Simulation summary

[r²SCAN+rVV10] CrTa2Se2S4 (R3m): magnetisation = 0.001 T, spin polarisation at Fermi level = 0.0 %
[r²SCAN+rVV10] C9H12CuN4O6 (P-1): magnetisation = 0.039 T
[r2SCAN meta-GGA] ZrMn10Si2 (P21): magnetisation = 0.071 T, spin polarisation at Fermi level = 1 %
[r2SCAN meta-GGA] SrPd2O4 (I41/a): magnetisation = 0.25 T, spin polarisation at Fermi level = -84 %
[r²SCAN+U] Co2CrV3(PO4)6 (P1): magnetisation = 0.35 T
[r2SCAN meta-GGA] NiRh3Pt4 (I4/mmm): magnetisation = 0.46 T, spin polarisation at Fermi level = -10 %
[r2SCAN meta-GGA] Cs3IrF7 (P4/mbm): magnetisation = 0.052 T
[r2SCAN meta-GGA] CaVO(AsO4) (P21): magnetisation = 0.24 T
[r²SCAN+rVV10] Tl2Ce2MnS6 (C2/m): magnetisation = 0.20 T
[r²SCAN+U] Zn2Cr2O7 (Cm): magnetisation = 0.18 T
[r2SCAN meta-GGA] AgGa3(BO3)4 (R32): magnetisation = 0.12 T, spin polarisation at Fermi level = -100 %
[r2SCAN meta-GGA] GaGeV8S16 (P-4m2): magnetisation = 0.13 T
[r2SCAN meta-GGA] CaYNiS3 (Cmcm): magnetisation = 0.095 T, spin polarisation at Fermi level = -100 %
[r2SCAN meta-GGA] Ra3Re2O9 (R-3m): magnetisation = 0.11 T, spin polarisation at Fermi level = 86 %
[r2SCAN meta-GGA] MnPd7Te2 (I4/mmm): magnetisation = 0.31 T, spin polarisation at Fermi level = 17 %
[r²SCAN+U] Li3Fe3CrO8 (C2/m): magnetisation = 0.24 T
[r²SCAN+U] HgCd2PuO6 (P1): magnetisation = 0.16 T
[r²SCAN+U] MnIn2PaO6 (R3): magnetisation = 0.51 T, spin polarisation at Fermi level = 91 %
[r²SCAN+U] ZnCoFe4O8 (R3m): magnetisation = 0.54 T [measured: Co0.5Zn0.5Fe2O4 (alloy, Fd-3m): saturation moment per atom 0.8286 μB (nanostructure, 4 K, VSM to 10 T)]
[r2SCAN meta-GGA] Ba3Ca13 (Amm2): magnetisation = 0.009 T, spin polarisation at Fermi level = -2 %
[r²SCAN+rVV10] K4Y3UTe8 (R-3m): magnetisation = 0.062 T
[r²SCAN+U] SrYMn2O6 (Pmn21): magnetisation = 0.73 T, spin polarisation at Fermi level = 100 %
[r2SCAN meta-GGA] NiPd (R-3m): magnetisation = 0.52 T, spin polarisation at Fermi level = -45 %
[r2SCAN meta-GGA] FeCo4 (I4/mmm): magnetisation = 2.20 T, spin polarisation at Fermi level = -67 % [measured: Fe0.2Co0.8 (alloy): saturation moment per atom 1.95 μB]